First-principles data

gamma-AgI (started as I-4m2) was studied in PBE+SOC, where its volume equals 37.3 Å³/atom. As measured, AgI (F-43m) has a volume of 34.31 Å³/atom (diffraction).
Within vdW-DF-cx, CoAgBi4 in P2_1/c is found to have a volume of 25.6 Å³/atom.
ordered CdS0.5Se0.25Te0.25 in Cmmm was studied in PBE, where its formation energy equals -0.40 eV/atom.
Within PW91, a 2D form of WS2 (on the lattice of WSe2) is found to have an ionization potential of 5.53 eV.
Within r²SCAN+rVV10, zinc-blende SnC in F-43m is found to have a volume of 16.0 Å³/atom.
Within PBEsol, rock salt CaTe in Fm-3m (-1% uniaxial strain along [001]) is found to have a lowest optical phonon at the zone centre (negative if imaginary) of 159.7 cm⁻¹.
Within PW91, SrAl2HfO6 in Imm2 (remark: doubtful: it includes the strain energy of another functional's geometry) is found to have a formation energy of -3.18 eV/atom.
Within HSE06@PBE, In2Ge2O7 in Fd-3m (at 6 GPa) is found to have a computed smallest direct gap of 3.338 eV. As measured, In2Ge2O7 (C2/m) at ambient pressure has a band gap of 4.43 eV.
Within PBE, Lu4AlNbO10 in Cc (+4.5% biaxial strain in the (001) plane) is found to have a mean in-plane stress, positive in tension of 5.189 GPa.
YCl3 in P6_3/m (-0.8% uniaxial strain along [0001]) was studied in PBEsol, where its electron effective mass equals 1.18 m_e.
Within LDA, YScGaN3 in P3m1 is found to have a hole mass (harmonic mean over directions) of 0.624 m_e.
Mg2Pd3O8 in P6_3mc was studied in PBE0@PBE, where its computed smallest direct gap equals 3.212 eV.